Simulation summary

HgCdS₂ (P3m1), +2% uniaxial deformation along [0001], cell otherwise fixed; PBEsol; lowest Γ-point phonon frequency excluding acoustic modes (imaginary reported as negative): 34.82 cm-1
Ru₂PbSrO₆ (I-42m); PBE; mass density: 7.875 g/cm³; mean nearest-neighbour (NN) spacing: 2.120 Å; unit cell dimension a: 5.568 Å; length of lattice vector c: 8.066 Å; average nearest-neighbor distance at the 4-coordinate Pb site: 2.560 Å
AuLiB₂C₂ (P-3m1); SevenNet-l3i5 (machine-learned potential); formation energy: -0.1 eV atom⁻¹
GaSc₅AlN₇ (Cm); mBJ; electron band mass: 0.45 m_0
SiAs₂CSe₅ (P3m1); rev-vdW-DF2; average volume per atom: 20 Å^3/atom
WMo5N6 (C2/m), +2% uniaxial strain along [010]; LDA; calculated bandgap energy: 0.0 eV
Mo (Im-3m); PBE; elastic constant C44: 102.1 GPa; Poisson's ratio (Voigt–Reuss–Hill average): 0.300; polycrystalline longitudinal elastic wave velocity vl: 6.420 km/s; transverse elastic wave velocity in the polycrystal: 3.431 km/s; Debye temperature ΘD from the average sound velocity: 455.1 K; vs expt.: C44 = 109.2 GPa (bcc, 298 K), Poisson's ratio = 0.32 (isotropic), longitudinal speed of sound = 6250 m/s (298 K), transverse speed of sound = 3350 m/s (bcc), Debye temperature = 450 K (compiled low-temperature limit)
AuAg2Sb3 (Fmm2); PBEsol; electronic density of states near the Fermi level (within about 0.2 eV): 0.437 states/eV per atom
SrCuNiAs2 (I-4m2); PET-OMat-S (machine-learned potential); average volume per atom: 18 Å^3/atom
NbGaPb₂O₆ (P4/mmm); MACE-MPA-0 (machine-learned potential); G_VRH: 73.49 GPa; Young's modulus E in the Hill approximation: 191.2 GPa; elastic constant C11: 280.0 GPa; elastic constant C12: 104.0 GPa; elastic constant C13: 110.6 GPa; elastic constant C33: 235.9 GPa
FeCoLuO₄ (R3m); PBE; largest on-site spin moment: 3.912 μB
GeSi₄C₅ (R3m), (0001) in-plane biaxial strain of +3%; PBE; average volume per atom: 11 Å^3/atom
GeSiN₂O (P2₁), under biaxial strain of +2.4% in the (001) plane, other dimensions fixed; PBEsol; electron band mass: 0.41 m_0
AlCuSiSe₄ (I-4), (001) in-plane biaxial strain of +3%; B3LYP; calculated bandgap energy: 3.0 eV
NbHf₂TiC₄ (C2/m), (100) in-plane biaxial strain of -0.8%; PET-OMat-S (machine-learned potential); average volume per atom: 12 Å^3/atom
VTiC₂ (P4/mmm); PBEsol; bulk elastic modulus: 296 GPa